First-principles data

SnCoMg₂ [P6₃/mmc, #194], uniaxial strain ε = +1% along [112̄0] | r²SCAN | lattice constant a 4.389 Å | lattice constant c 8.642 Å | density 5.176 g/cm³ | mean distance to the nearest neighbour 2.677 Å | shortest distance from Co to its first shell of neighbours 2.533 Å | longest distance from Co to its first shell of neighbours 2.968 Å
alpha-silver gallium oxide | r²SCAN | lattice constant a 2.991 Å | lattice constant c 18.63 Å | density 7.232 g/cm³ | mean distance to the nearest neighbour 2.024 Å | shortest distance from Ag to its first shell of neighbours 2.100 Å | longest distance from Ag to its first shell of neighbours 2.100 Å [expt.: a = 2.989, c = 18.523 Å (3-layer polytype, powder XRD)]
GaTi₂Ge₃ [Amm2, #38], (001) biaxial strain, ε = +0.8% | r²SCAN | lattice constant a 3.697 Å | lattice constant b 3.689 Å | lattice constant c 14.12 Å | density 6.612 g/cm³ | mean distance to the nearest neighbour 2.623 Å | shortest distance from Ge to its first shell of neighbours 2.596 Å
Al₂Pt₅La [I4/mmm, #139] | r²SCAN | lattice constant a 4.159 Å | lattice constant c 15.39 Å | density 14.58 g/cm³ | mean distance to the nearest neighbour 2.667 Å
InSb (indium(III) antimonide) [Cmcm, #63], (010) biaxial strain, ε = +2.4% | r²SCAN | lattice constant a 6.221 Å | lattice constant b 6.075 Å | lattice constant c 18.86 Å | density 6.614 g/cm³ | mean distance to the nearest neighbour 2.967 Å | shortest distance from Sb to its first shell of neighbours 2.864 Å [expt.: unstrained InSb (zincblende, F-43m): density 5780 kg/m³ (298 K)]
2H-CuYO₂ [P6₃/mmc, #194], (0001) biaxial strain, ε = -1% | r²SCAN | lattice constant a 3.498 Å | lattice constant c 11.40 Å | density 5.070 g/cm³ | mean distance to the nearest neighbour 1.925 Å | shortest distance from O to its first shell of neighbours 1.810 Å | longest distance from O to its first shell of neighbours 1.810 Å [expt.: unstrained CuYO2 (P63/mmc): a = 3.522, c = 11.42 Å (powder)]
ilmenite-type ZnSnO3 [R-3] | r²SCAN | lattice constant a 5.299 Å | lattice constant c 14.06 Å | density 6.762 g/cm³ | mean distance to the nearest neighbour 2.030 Å | mean distance from Sn to its 6 nearest neighbours 2.078 Å [expt.: a = 5.284, c = 14.091 Å (ilmenite, powder X-ray diffraction)]
RbCs₃As₄H₄ [P1, #1], under 3 GPa pressure | HSE | lattice constant a 6.306 Å | lattice constant b 7.207 Å | lattice constant c 7.213 Å | density 4.553 g/cm³ | mean distance to the nearest neighbour 2.028 Å | shortest distance from Cs to its first shell of neighbours 2.990 Å
HgCd₃Te₄ [R3m, #160] | HSE | lattice constant a 4.642 Å | lattice constant c 45.45 Å | density 6.157 g/cm³ | mean distance to the nearest neighbour 2.841 Å | shortest distance from Cd to its first shell of neighbours 2.840 Å | longest distance from Cd to its first shell of neighbours 2.846 Å
Rh₂BaGeAs [I4mm, #107], (001) biaxial strain, ε = -1.5% | r²SCAN | lattice constant a 4.034 Å | lattice constant c 13.12 Å | density 7.633 g/cm³ | mean distance to the nearest neighbour 2.622 Å | shortest distance from Ba to its first shell of neighbours 3.425 Å | longest distance from Ba to its first shell of neighbours 4.034 Å
Sc3GeSe2 [Immm] | r²SCAN | lattice constant a 3.876 Å | lattice constant b 5.465 Å | lattice constant c 11.70 Å | density 4.897 g/cm³ | mean distance to the nearest neighbour 2.704 Å | shortest distance from Se to its first shell of neighbours 2.736 Å
BiInO3 [Pnma] | r²SCAN | lattice constant a 6.038 Å | lattice constant b 8.126 Å | lattice constant c 5.600 Å | density 8.988 g/cm³ | mean distance to the nearest neighbour 2.182 Å | mean distance from Bi to its 3 nearest neighbours 2.231 Å [expt.: a = 5.955, b = 8.386, c = 5.602 Å (diffraction, on the paper's own axes)]
Co₂HfB₂ [I4/mmm, #139] | r²SCAN | lattice constant a 3.437 Å | lattice constant c 8.468 Å | density 10.56 g/cm³ | mean distance to the nearest neighbour 2.136 Å
hexagonal magnesium boron nitride, uniaxial strain ε = +1.5% along [11̄00] | r²SCAN | lattice constant a 3.569 Å | lattice constant c 15.97 Å | density 2.397 g/cm³ | mean distance to the nearest neighbour 1.739 Å | shortest distance from N to its first shell of neighbours 1.340 Å | longest distance from N to its first shell of neighbours 2.052 Å [expt.: Mg3BN3 (hexagonal, Mg3BN3(I), low-pressure phase, P63/mmc): density 2.4 g/cm³ (calculated from lattice parameters); unstrained Mg3BN3 (P63/mmc): a = 3.545, c = 16.035 Å (diffraction)]
AlGaP₂ [R3̄m, #166], (0001) biaxial strain, ε = +3% | GGA-PBEsol | lattice constant a 3.952 Å | lattice constant c 38.30 Å | density 3.051 g/cm³ | mean distance to the nearest neighbour 2.323 Å | shortest distance from Al to its first shell of neighbours 2.426 Å | longest distance from Al to its first shell of neighbours 2.590 Å
Nb₂Ta [P4/mmm, #123] | r²SCAN | lattice constant a 3.306 Å | lattice constant c 9.903 Å | density 11.26 g/cm³ | mean distance to the nearest neighbour 2.858 Å | mean distance from Nb to its 8 nearest neighbours 2.860 Å
V2S3 [R-3c] | r²SCAN | lattice constant a 5.686 Å | lattice constant c 16.66 Å | density 4.230 g/cm³ | mean distance to the nearest neighbour 2.332 Å | shortest distance from V to its first shell of neighbours 2.332 Å | longest distance from V to its first shell of neighbours 2.381 Å [expt.: V2S3 (phase not stated): density 4.7 g/cm³ (288 to 298 K)]
AlGaNP [P3m1, #156], under 1.5 GPa pressure | r²SCAN | lattice constant a 3.498 Å | lattice constant c 5.775 Å | density 3.844 g/cm³ | mean distance to the nearest neighbour 2.026 Å | shortest distance from N to its first shell of neighbours 1.876 Å | longest distance from N to its first shell of neighbours 2.101 Å
MoWTa₂P₄ [Amm2, #38] | r²SCAN | lattice constant a 3.275 Å | lattice constant b 6.487 Å | lattice constant c 11.36 Å | density 10.53 g/cm³ | mean distance to the nearest neighbour 2.483 Å
KInS [P21/m], +1% biaxial strain in the (001) plane | r²SCAN | lattice constant a 6.177 Å | lattice constant b 4.470 Å | lattice constant c 7.373 Å | density 3.331 g/cm³ | mean distance to the nearest neighbour 2.828 Å | shortest distance from In to its first shell of neighbours 2.635 Å
Al₄GaAs₅ [I4̄m2, #119] | r²SCAN | lattice constant a 4.016 Å | lattice constant c 28.33 Å | density 4.014 g/cm³ | mean distance to the nearest neighbour 2.456 Å
CuTiHf [P4/mmm, #123] | r²SCAN | lattice constant a 3.066 Å | lattice constant c 10.77 Å | density 9.511 g/cm³ | mean distance to the nearest neighbour 2.758 Å
Mg₄Hg₂SeTe₅ [P3m1, #156] | r²SCAN | lattice constant a 4.556 Å | lattice constant c 22.22 Å | density 5.052 g/cm³ | mean distance to the nearest neighbour 2.756 Å | shortest distance from Te to its first shell of neighbours 2.784 Å | longest distance from Te to its first shell of neighbours 2.844 Å
Ir₃MoTi₄ [I4/mmm, #139] | r²SCAN | lattice constant a 4.404 Å | lattice constant c 12.32 Å | density 12.02 g/cm³ | mean distance to the nearest neighbour 2.678 Å